First-principles data

Calculations on tetragonal Ba2S3 in I41md, tetragonal with r²SCAN yield a K_0 of 37 GPa.

Calculations on tetragonal CuZn2GaTe4 in I-42m, tetragonal with AMSET without the carriers' screening of phonons (r2SCAN's bands fitted to HSE06's, with spin-orbit coupling) yield an AMSET hole drift mobility at T = 300 K of 150 cm² V⁻¹ s⁻¹, a peak thermoelectric power factor (PF) for holes calculated with AMSET at 300 K of 11.6 μW/(cm K²), a p-type Seebeck coefficient S (10¹⁹ cm⁻³, 300 K, AMSET) of 256 μV/K, a dimensionless figure of merit at 300 K, optimized over hole concentration, for an assumed phonon thermal conductivity of 0.28, a hole mobility μ_h at 300 K along the second-highest-mobility axis (AMSET) of 148 cm² V⁻¹ s⁻¹ and a hole POP scattering rate at 300 K (undoped crystal) of 25.2 per ps.

Calculations on monoclinic CrTiVSe4 in Cm, monoclinic with r²SCAN yield a calculated E_g of 0.3 eV.

Calculations on Ba2ZnO3 in C2/c with HSE06 yield a high-frequency dielectric constant of 3.78, a lowest optical phonon frequency at Γ of 53 cm⁻¹, an ω_max(Γ) with LO–TO splitting of 617 cm⁻¹ and a mean infrared-active phonon frequency of 141 cm⁻¹.

With r2SCAN+U, with HSE06's ε∞, we obtain for MgFeVMo3O14 in P1 a total (electronic + ionic) dielectric constant of 10.

With AMSET without the carriers' screening of phonons (r2SCAN's bands fitted to HSE06's, with spin-orbit coupling), we obtain for CuHg2AlS4 in I-4 a polar optical phonon (POP) fraction of intrinsic electron scattering at 600 K of 97 %, an n-type power factor anisotropy at 600 K (AMSET, best-axis peak over worst-axis value at the same doping) of 1.2, a (S²σ)_max along the best-performing axis (n-type, T = 600 K, AMSET) of 3.6 μW/(cm K²), an AMSET n-type conductivity at 600 K for n = 10¹⁹ cm⁻³ of 106 S/cm and a μ_e (n = 10¹⁹ cm⁻³, 600 K, AMSET) of 66 cm² V⁻¹ s⁻¹.

Calculations on rhombohedral Bi3ScS6 in R-3, rhombohedral with AMSET without the carriers' screening of phonons (r2SCAN's bands fitted to HSE06's, with spin-orbit coupling) yield a POP share of the total hole scattering rate at 900 K (pure crystal) of 97 %, a p-type power factor anisotropy at 900 K (AMSET, best-axis peak over worst-axis value at the same doping) of 2.2, a p-type PF_max (AMSET, best axis, 900 K) of 4.7 μW/(cm K²), an AMSET electrical conductivity at 900 K for a hole concentration of 10¹⁹ cm⁻³ of 2 S/cm and an AMSET carrier mobility at a p-type doping level of 10¹⁹ cm⁻³ and T = 900 K of 1 cm² V⁻¹ s⁻¹.

Calculations on orthorhombic Sr2SiSe2S2 in Ama2, orthorhombic with r2SCAN+rVV10 yield a ρ of 3.86 g/cc, a formation energy with respect to competing phases of 13 meV/atom and an energy of cohesion of 4.62 eV atom⁻¹.

With AMSET without the carriers' screening of phonons (r2SCAN's bands fitted to HSE06's, with spin-orbit coupling), we obtain for K2UO4 in I4/mmm an AMSET-calculated electron mobility μ_e at 900 K of 0.0 cm² V⁻¹ s⁻¹, an AMSET power factor at 900 K and optimal electron doping of 1.2 μW/(cm K²), a Seebeck coefficient calculated with AMSET at 900 K and an electron concentration of 10¹⁹ cm⁻³ of -531 μV/K, a maximum figure of merit zT under electron doping at 900 K using an assumed lattice thermal conductivity of 0.10, an electron mobility μ_e at 900 K along the second-highest-mobility axis (AMSET) of 1 cm² V⁻¹ s⁻¹ and a Fröhlich scattering rate for electrons in the pristine material at 900 K of 1298.4 per ps.

With r²SCAN, we obtain for monoclinic Pb2O3(10-1) in P21/c, monoclinic a specific surface energy of 0.5 J/m2.

As measured, NaCoO2 (alpha, three-layer hexagonal cell, R-3m) has a highest zone-centre phonon of 586.4 cm⁻¹ (powder, 300 K, Raman). With HSE06, we obtain for P2-type NaCoO2 a maximum phonon frequency ω_max at Γ (HSE06, no NAC) of 684 cm⁻¹, a HSE06 differential Raman cross section per unit volume of the most intense peak above 50 cm⁻¹ of 94.0 10⁻⁹ per cm and steradian, a HSE06 Raman efficiency summed over all non-longitudinal modes above 50 cm⁻¹ of 176.7 10⁻⁹ per cm and steradian, a HSE06 area fraction of the strongest peak in the Raman spectrum of 53 % and a HSE06 Raman shift of the most intense line of 618 cm⁻¹.

With r²SCAN, we obtain for tetragonal ZrPd2 in I4/mmm, tetragonal a ρ of 9.79 g/cc, a formation energy with respect to competing phases of 11 meV/atom, an energy of cohesion of 5.41 eV atom⁻¹ and a N(E_F) of 0.58 per eV per atom.

Experiment gives ZnSnP2 (I-42d) a band gap of 1.45 eV (chalcopyrite). Calculations on chalcopyrite ZnSnP2 with HSE06 yield a calculated minimum direct band gap of 1.68 eV.

With r²SCAN, we obtain for tetragonal Cu5ZnP in P4/mmm, tetragonal an electrical resistivity of a square nanowire 8 nm wide at 300 K (r2SCAN) of 19.7 uOhm cm.

Calculations on rhombohedral CaBi2Se4 in R-3m, rhombohedral with HSE06 yield a calculated minimum direct band gap of 1.31 eV.

Calculations on orthorhombic Er4GeS2 in Cmcm, orthorhombic with r²SCAN (remark: 4f moments left out) yield a net spin moment of 0.0 μB/atom.